Simulation summary

| compound | symmetry | case | method | remark | result | experiment |
|---|---|---|---|---|---|---|
| cubic InP | No. 216 | Ta substituting for In, 1 in 16 | HSE06 | doubtful: it includes the strain energy of another functional's geometry | substitution energy E_sub 1.45 eV | - |
| BiTeS2O | No. 129 | (100) slab, 11.8 Å film | PBEsol | - | calculated band gap 0.00 eV | - |
| ZnAs2 | No. 96 | (001) slab, 9.7 Å film | GLLB-SC | - | calculated band gap 1.99 eV | bulk ZnAs2 (P21/c): band gap 0.98 eV (300 K, exciton line in transmission plus binding energy) |
| Al3Ga3In2Sb8 | No. 1 | neutral vacant Al site (site 1 of 3), 32-atom cell, from the pure elements | SCAN+rVV10 | doubtful: it includes the strain energy of another functional's geometry | formation energy E_f 2.27 eV | - |
| Ta3NbMn2 | - | (110) film, about 9 Å thick ({110} on the underlying cubic axes), with Re for the outermost Mn | vdW-DF3-opt1 | - | work function 4.86 eV | - |
| CuPtZr4 | No. 123 | - | MACE-MPA-0 (machine-learned potential) | - | c44 82.96 GPa; Poisson's ratio ν_H in the Hill approximation 0.325; isotropic aggregate V_P 5.101 km s⁻¹; v_t (polycrystal) 2.598 km s⁻¹; elastic-constant Debye temperature T_D 320.5 K | - |
| Sn2Si7C3 | No. 8 | - | r2SCAN | - | formation energy 0.42 eV per atom | - |
| Sn3Ge2Si3 | No. 156 | neutral Si on the Sn site (site 2 of 3), 32-atom cell, from the pure elements | r²SCAN+SOC | doubtful: it includes the strain energy of another functional's geometry | formation energy E_f -0.06 eV | - |
| Sn4Ge5Si7 | P3m1 | C substituting for Si (site 5 of 7), 1 in 21 | SOGGA | doubtful: it includes the strain energy of another functional's geometry | substitution energy E_sub 2.59 eV | - |
| FeReP | No. 62 | (010) slab, 3.7 Å film | HSE06 | - | net magnetic moment μ 1.26 Bohr magnetons per atom | - |
| Sc5Se4S | No. 87 | (110) slab, 12.0 Å film | r2SCAN | - | surface energy γ 0.73 J/m2 | - |
| PbMgF6 | No. 148 | - | evGW0@r²SCAN | doubtful | calculated widest DOS gap near the Fermi level E_F 7.296 eV | - |
| BiIn2Ni2 | No. 156 | Si substituting for Bi, 1 in 6 | PET-OMat-S (machine-learned potential) | - | substitution energy E_sub -0.59 eV | - |
| In3NiPt2La3 | No. 157 | - | HSE06 | - | mean density of states in a window of roughly ±0.4 eV centred on E_F 0.544 states/eV per atom | - |
| Al3In5Sb8 | No. 8 | neutral vacant In site (site 4 of 5), 48-atom cell | r2SCAN | doubtful: the moment doesn't fit the electron count, so bands are partly filled on this k-mesh | net μ_spin per cell 0.555 Bohr magnetons; max. atomic spin moment m_s 0.089 Bohr magnetons | - |
| CrTi4N5 | No. 166 | - | HSEsol | - | max. atomic spin moment m_s 2.380 Bohr magnetons | - |
| Al2ZnNiIr2Zr3 | No. 38 | (010) slab, 18.3 Å film | HSE06 | - | work function 3.97 eV | - |
| AgNbZr2 | No. 123 | (110) slab, 9.6 Å film | r²SCAN+D3(BJ) | - | surface energy γ 2.07 J/m2 | - |
| In2PdCa | No. 63 | (001) slab, 11.6 Å film | HSE03 | - | calculated band gap 0.00 eV | - |
| Pd2Pt3Fe4 | No. 12 | (001) slab, 23.0 Å film | r²SCAN+rVV10 | - | surface energy γ 2.47 J/m2 | - |
| Ti6O | No. 12 | B substituting for O, 1 in 4 | r2SCAN | - | substitution energy E_sub 5.84 eV | - |
| L12 Ni3Ge | Pm-3m | Pd substituting for Ge, 1 in 8 | LDA | - | mean density of states in a window of roughly ±0.4 eV centred on E_F 1.034 states/eV per atom; net μ_spin per cell 0.010 Bohr magnetons; max. atomic spin moment m_s 0.000 Bohr magnetons | - |
| Sn2Mg6Sr | No. 123 | neutral vacant Sr site, 36-atom cell, from the pure elements | HSE06 | doubtful: it includes the strain energy of another functional's geometry | formation energy E_f 2.77 eV | - |
| Gd2Si2O7 | No. 14 | (010) slab, 5.5 Å film | HISS | - | calculated band gap 5.91 eV | - |